Computed values

PW91 run on TlCrS₂ in R3m finished: mean atomic volume = 22.3 Å³/atom [experiment: volume 19.80 Å³/atom (diffraction)]
PBEsol run on ordered Mg₀.₇₅Zn₀.₂₅O in Cmmm, -1.2% (001) biaxial strain finished: mean atomic volume = 9.3 Å³/atom
MACE-MPA-0 (machine-learned potential) run on TiSiC2 in P-4m2 finished: mean atomic volume = 11.6 Å³/atom
SevenNet-0 (machine-learned potential) run on ordered MgSe₀.₅S₀.₅ in P6₃mc finished: mean atomic volume = 25.0 Å³/atom
PBE run on zinc-blende Si₀.₅Ge₀.₅, -1% (001) biaxial strain finished: mean atomic volume = 21.7 Å³/atom
EAM (force field) run on Ni₃Au in R-3m finished: mean atomic volume = 12.7 Å³/atom
MACE-MPA-0+D3(BJ) (machine-learned potential) run on Ta2O5 in Cm finished: mean atomic volume = 13.0 Å³/atom [experiment: Ta2O5 (Pmmm): volume 12.73 Å³/atom (diffraction)]
SevenNet-0 (machine-learned potential) run on B1 terbium monoarsenide finished: mean atomic volume = 25.1 Å³/atom [experiment: volume 24.73 Å³/atom (diffraction)]
SevenNet-l3i5 (machine-learned potential) run on Mg2AlGa3O8 in R-3m finished: mean atomic volume = 10.5 Å³/atom
r2SCAN+rVV10 run on ordered W₀.₅Mo₀.₅S₂ in P-6m2, +2% (0001) biaxial strain finished: mean atomic volume = 18.6 Å³/atom
r2SCAN run on TaVO₅ in I4mm finished: mean atomic volume = 17.0 Å³/atom [experiment: TaVO5 (Pnma): volume 16.19 Å³/atom (diffraction)]
rev-vdW-DF2 run on CdGeSb₂Se₅ in P3m1, -1% (0001) biaxial strain finished: mean atomic volume = 25.0 Å³/atom
PBEsol run on Fe₃Co in Imm2 (remark: doubtful) finished: mean atomic volume = 9.8 Å³/atom
PET-MAD-S 1.6 (machine-learned potential) run on antifluorite disodium telluride finished: mean atomic volume = 32.0 Å³/atom [experiment: volume 32.42 Å³/atom (diffraction)]
r2SCAN run on NaBiTe2 in R-3m finished: mean atomic volume = 33.0 Å³/atom
RPBE run on Sc₂InAlO₆ in R3 finished: mean atomic volume = 11.7 Å³/atom
WC run on rock-salt strontium monoxide finished: mean atomic volume = 16.9 Å³/atom [experiment: volume 14.99 Å³/atom (diffraction)]
r2SCAN+D3(BJ) run on SnGeSSe₃ in P3m1, -1.6% (0001) biaxial strain finished: mean atomic volume = 23.3 Å³/atom
MACE-MPA-0+D3(BJ) (machine-learned potential) run on HfZr₂GeO₈ in P-4m2 finished: mean atomic volume = 11.1 Å³/atom
PBE run on PbSi3C2Ge2 in P3m1 finished: mean atomic volume = 16.8 Å³/atom
PET-MAD-S 1.6 (machine-learned potential) run on ordered CoGa₀.₅Al₀.₅ in P4/mmm, +0.8% (100) biaxial strain finished: mean atomic volume = 11.5 Å³/atom
rVV10 run on β-iron monoselenide in P4/nmm (remark: doubtful: the cells may be in different spin or electronic states, so their differences needn't come from the stated change) finished: mean atomic volume = 18.8 Å³/atom [experiment: volume 19.65 Å³/atom (293 K, diffraction)]
PBE run on RuNiAl2 in P4/mmm, +3.6% uniaxial strain along [001] finished: mean atomic volume = 13.1 Å³/atom
PBEsol run on InGa₂As₂Sb in P3m1, +3% (0001) biaxial strain finished: mean atomic volume = 27.7 Å³/atom